First-principles data

[MACE-MPA-0 (machine-learned potential)] NiCuAl in I4mm: c44 = 101.8 GPa, highest Γ-point phonon frequency of the simulation cell = 290.9 cm⁻¹, Poisson's ratio from the Hill-averaged bulk and shear moduli = 0.381
[DFT-LDA] ordered Sn0.5Ge0.5S0.5Se0.5 in Pm: reciprocal of the direction-averaged inverse hole effective mass = 0.323 m0
[GGA-PBE] PtPdSi2 in Pmc2_1: lattice parameter a = 3.554 angstrom, lattice parameter b = 6.093 angstrom, c lattice constant = 5.642 angstrom, mass density = 9.725 g/cc, average nearest-neighbor distance = 2.451 angstrom, mean Si–neighbor distance (8 nearest neighbors) = 2.616 angstrom
[r²SCAN] YRhAs in I41md: DOS near E_F (about ±0.4 eV) = 0.461 states/eV per atom
[HSE06+D3(BJ)] GaS, sheet, two layers, turned 180°, S over a hollow: ionization potential = 6.47 eV
[SevenNet-l3i5+D3(BJ) (machine-learned potential)] ordered In0.5Ga0.5Te, two-dimensional crystal, bilayer, 180° twist, Te above a hollow site: binding energy per unit area between the two layers = 0.300 J/m^2
[PBE+D3(BJ)] Cr2S2Se, two-dimensional crystal, two monolayers in the same orientation, sulfur above sulfur: lattice parameter a = 3.405 angstrom, average nearest-neighbor distance = 2.247 angstrom, z_max − z_min of the atomic positions = 16.66 angstrom, centre-to-centre interlayer spacing = 9.943 angstrom
[PBE0@PBE] Al3P2As in Cm: calculated E_g = 3.10 eV
[PBE0+D3(BJ)-ATM] CuAgAl2Se4 in I-4, superlattice, 1/1 stacking: calculated E_g = 2.73 eV
[GGA-PBE] Fe2PtB3 in Cmcm (remark: not the ground state): largest on-site spin moment = 0.708 Bohr magnetons
[GGA-PBEsol] BaAl2Ga2 in Fmmm, 3 + 3 superlattice (remark: doubtful: differences from other cells or methods may come from unequal k-meshes, smearings or other settings): DOS near E_F (about ±0.4 eV) = 0.278 states/eV per atom
[DFT-LDA] ordered GaTe0.5Se0.5, two-dimensional crystal, parallel-stacked bilayer, Te on top of Ga: calculated minimum direct band gap = 0.890 eV
[HSE06@PBE] ZrSnHf2O8 in Cmmm, 2 + 2 superlattice: calculated E_g = 4.53 eV
[PBE+D3(BJ)] CdSc2Se4, two-dimensional crystal, parallel-stacked bilayer, Se on top of Sc: E_vac − E_CBM = 4.12 eV
[DFT-LDA] SnSe2, sheet: calculated minimum direct band gap = 1.051 eV
[GGA-PBE] Mg2Zn2S3Se in Cm, 2 + 2 superlattice: V/N = 22.5 Å3/atom
[GGA-PBEsol] C15 HfCo2 in Fd-3m (remark: doubtful: it includes the strain energy of another functional's geometry): E_form = -0.39 eV per atom [lab value: formation enthalpy = -118.2 kJ/mol (298 K, direct synthesis calorimetry)]
[SevenNet-0 (machine-learned potential)] Cs2AgAuO2 in C2/m, superlattice, 1/1 stacking: bulk modulus = 16 GPa
[DFT-LDA] C, sheet, two layers, parallel, C over C (remark: doubtful): work function φ = 4.49 eV
[GGA-PBEsol] ordered Zr0.5Ti0.5O2 in P2_12_12 (remark: doubtful): reciprocal of the direction-averaged inverse hole effective mass = 1.926 m0
[GGA-PBE] Au3CuSb4 in P2/m: DOS near E_F (about ±0.4 eV) = 0.441 states/eV per atom
[r²SCAN] ZrSnS3Te in P2, superlattice, 2/2 stacking: E_form = -0.80 eV per atom
[PBE+D3(BJ)] ordered InSe0.5S0.5, two-dimensional crystal, bilayer, 180° twist, Se above a hollow site (remark: doubtful): E_vac − E_CBM = 4.86 eV
[GGA-PBE] HfScV2Al4Sb4 in C222, superlattice, 1/1 stacking: DOS near E_F (about ±0.4 eV) = 0.559 states/eV per atom